PBE+D3(BJ) run on claudetite (As2O3) (space group P21/c) finished: a = 4.543 angstrom, lattice parameter b = 12.85 angstrom, unit-cell edge length c = 6.764 angstrom, mass density = 4.171 g/cm³, avg. NN distance rNN = 1.812 angstrom, conventional unit cell angle β = 127.1 °; vs experiment: a = 4.546, b = 13.001 Å (X-ray diffraction, on the paper's own axes), density = 4020 kg/m³ (monoclinic (claudetite II))
DFT-PBEsol run on monoclinic Sn3GeSi2N8 (space group Pm), point defect Bi_Sn (site 3 of 3), substituted fraction x = 1/6 finished: a = 7.952 angstrom, lattice parameter b = 3.214 angstrom, unit-cell edge length c = 8.058 angstrom, average bond length at the dopant site (4 nearest neighbors) = 2.158 angstrom, ΔV/V (per-atom volumes) = 0.676 %